{"compound": "Ni3Pt6InSn2Sb6", "space_group": "Cmcm, no. 63", "method": "r2SCAN", "modulus of elasticity in shear [GPa]": 25, "Young's modulus (Y) [GPa]": 67}
{"compound": "CsY2Te3", "space_group": "P-3m1, no. 164", "method": "r2SCAN+rVV10", "cell volume per atom [Å³/atom]": 35.1}
{"compound": "AgGaP2S6", "space_group": "P312", "method": "r2SCAN+rVV10", "calculated energy band gap [eV]": 1.46}
{"compound": "CaPt2In7", "space_group": "I4/mmm, no. 139", "system": "(105) surface", "method": "r2SCAN", "WF [eV]": 3.92}
{"compound": "Ga7P7H3Cl3", "space_group": "Cm, no. 8", "method": "r2SCAN+rVV10", "volumetric mass density [g/cc]": 3.44, "energy relative to competing phases [meV per atom]": 15, "E_coh [eV atom⁻¹]": 3.45}
{"compound": "Ca3IrO6", "space_group": "R-3, no. 148", "method": "r2SCAN", "modulus of elasticity in shear [GPa]": 48, "Young's modulus (Y) [GPa]": 125}
{"compound": "LiIr2Te4", "space_group": "R-3m", "method": "r2SCAN+rVV10", "formation energy [eV atom⁻¹]": -0.41}
{"compound": "Hg2Ta2O7", "space_group": "Fd-3m", "method": "HSE06", "calculated min. direct gap [eV]": 2.68, "calculated fundamental gap including spin–orbit effects [eV]": 1.99, "experimental value": "band gap 1.8 eV (n-type electrode)"}
{"compound": "Ti4SiN2", "space_group": "Cmcm, no. 63", "system": "(023) surface", "method": "r2SCAN", "WF [eV]": 3.56}
{"compound": "Cs2InCr2HfSe8", "space_group": "C2/m", "method": "r2SCAN", "maximum on-site magnetic moment [Bohr magnetons]": 2.91, "magnetisation μ0M [T]": 0.00, "magnitude of the spin polarisation of the Fermi-level density of states [%]": 0.00, "E(lowest non-FM order) − E(FM) [meV per magnetic atom]": -5}
{"compound": "Ca5Bi2I4", "space_group": "P2/m, no. 10", "method": "a fit to the RPA's screening (on r2SCAN's bands)", "range-separation parameter μ [Å⁻¹]": 1.13}
{"compound": "ScSbSe3", "space_group": "C2/c, no. 15", "method": "G0W0 with spin-orbit coupling", "calculated energy band gap [eV]": 1.64}
{"compound": "Sr2PdO3", "space_group": "Imm2", "method": "r2SCAN+rVV10", "cell volume per atom [Å³/atom]": 14.9, "experimental value": "Sr2PdO3 (Immm): volume 15.05 Å³/atom (diffraction)"}
{"compound": "rutile TiO2", "space_group": "P42/mnm", "method": "PBEsol", "modulus of elasticity in shear [GPa]": 112, "Young's modulus (Y) [GPa]": 289, "experimental value": "shear modulus 109.48 GPa (rutile, single crystal, 298 K, Hill average from single-crystal constants, Brillouin scattering), Young's modulus 283 GPa (rutile, ceramic)"}
{"compound": "Tl3LuInAlCl18", "space_group": "P21212", "method": "r2SCAN+rVV10", "bulk modulus B [GPa]": 13}
{"compound": "CaCu6O8", "space_group": "Fm-3m", "method": "r2SCAN", "remark": "the magnetic order is undecided", "maximum on-site magnetic moment [Bohr magnetons]": 0.46, "magnetisation μ0M [T]": 0.12, "magnitude of the spin polarisation of the Fermi-level density of states [%]": 42, "E(lowest non-FM order) − E(FM) [meV per magnetic atom]": -10}
{"compound": "Sc5GeS4", "space_group": "I4/m, no. 87", "method": "r2SCAN", "formation energy [eV atom⁻¹]": -1.91}
{"compound": "Ba2RuGe3", "space_group": "P-62m, no. 189", "method": "r2SCAN", "total magnetic moment per atom [μ_B/atom]": 0.00}
{"compound": "Ni6Fe2O9", "space_group": "R-3", "system": "(2-1-16) surface", "method": "r2SCAN", "E_vac − E_VBM [eV]": 5.00}
{"compound": "Zr3Ni", "space_group": "Pnma, no. 62", "method": "r2SCAN", "cell volume per atom [Å³/atom]": 20.1}
{"compound": "Cu2Si2O5", "space_group": "P2/c, no. 13", "method": "r2SCAN+U+rVV10", "modulus of elasticity in shear [GPa]": 22, "Young's modulus (Y) [GPa]": 56}
{"compound": "Mg2Ir2Al", "space_group": "I4/mmm, no. 139", "system": "(001) surface, sites: 2", "method": "RPA, on RPBE's structures", "CO adsorption energy (RPA) [eV]": -0.19}
{"compound": "MgZr6Ga", "space_group": "Fm-3m", "method": "r2SCAN", "calculated energy band gap [eV]": 0.00}
{"compound": "CaNdNiTaO6", "space_group": "Pc, no. 7", "method": "r2SCAN+U", "minimum optical phonon frequency at q = 0 [cm⁻¹]": 79}